PBEsol gives Ti2WHf3 (P4/mmm) a V/N of 18.8 Å³ per atom.
LDA gives cinnabar-type HgSe (P3221) (at 0.5 GPa) a V/N of 23.9 Å³ per atom. When HgSe (F-43m) at ambient pressure is measured, the volume is 27.98 Å³/atom (diffraction).
MS-B86bl predicts that the Sc-Pt-Ga compound Sc₅Pt₄Ga (P4/mmm) has a V/N of 18.1 Å³ per atom.
MACE-MPA-0 (machine-learned potential) gives rock-salt HfN (Fm-3m) (+2.4% uniaxial strain along [111]) a V/N of 11.7 Å³ per atom. Experimentally, unstrained HfN (Fm-3m) has a volume of 11.53 Å³/atom (diffraction).